## B2 CoFe (space group Pm-3m), -0.8% uniaxial strain along [001]
WC results
net spin moment: 2.22 μB per atom
measured: unstrained Fe0.5Co0.5 (Pm-3m): saturation moment per atom = 2.42 μB (magnetization)

## TiMnFePt (space group No. 47)
PBEsol results
net spin moment: 1.09 μB per atom